[DFT (r2SCAN)] (331) RhIrP surface in F-43m: surface formation energy = 2.0 J/m2
[DFT (r2SCAN)] (150) Li10Au3Zn4GaAl2As10 surface in C2: surface formation energy = 0.6 J/m2
[hybrid DFT (HSE06)] Sr3Mg6Si5 in P63/m: calculated direct gap E_g^dir = 0.74 eV
[hybrid DFT (HSE06)] CdGa2SnSb4 in I-4 (remark: without spin-orbit coupling): calculated bandgap energy = 0.2 eV
[r2SCAN+D4] YHf in P4/nmm: maximum directional plasma frequency ω_p,max = 3.45 eV, resistivity–MFP product = 13.1 10⁻¹⁶ Ω m², resistivity × electron MFP, best axis = 12.9 10⁻¹⁶ Ω m², resistivity times electron mean free path along the axis where the product is largest = 13.6 10⁻¹⁶ Ω m²
[hybrid DFT (HSE06)] TeO2 in Ima2 (remark: without LO-TO splitting): highest-frequency Γ mode without LO–TO splitting = 823 cm⁻¹; vs expt.: TeO2 (alpha-TeO2 tetragonal, P41212): highest zone-centre phonon = 784 cm⁻¹ (single crystal, polarized Raman)
[vdW-DF-cx] Tl2SiTe3 in Pnma: atomic volume = 32 Å³ per atom
[HSE06, with r2SCAN's spin-orbit correction] PdSiS3 in C2/m: calculated energy gap of the photodiode's absorbing layer = 2.33 eV
[r2SCAN+rVV10] LiSb2S4 in Fd-3m: bulk modulus K = 44 GPa
[anisotropic Eliashberg theory in r2SCAN] Ba4PtTe in R-3m: superconducting transition temperature from anisotropic Eliashberg theory with the r2SCAN functional = 0.0 K
[Boltzmann equation in r2SCAN+rVV10] CdGa2GeAs4 in P2221: highest-to-lowest directional ratio of lattice thermal conductivity κ_l at 300 K obtained by solving the BTE with r2SCAN force constants = 1.18, κ_lat along the lowest-conductivity axis (T = 300 K, BTE, r²SCAN) = 8.50 W m⁻¹ K⁻¹, mean phonon Γ/ω at 300 K (r2SCAN BTE) = 0.85 %, r²SCAN+rVV10 κ_l,avg at T = 300 K = 9.1 W m⁻¹ K⁻¹
[PBEsol, with the gap widened to HSE06's] Y4C3 in I-43d, carriers: electrons: high-frequency dielectric constant with the band gap corrected to the HSE06 value = 14.3, static dielectric constant with the band gap corrected to the HSE06 value = 159.0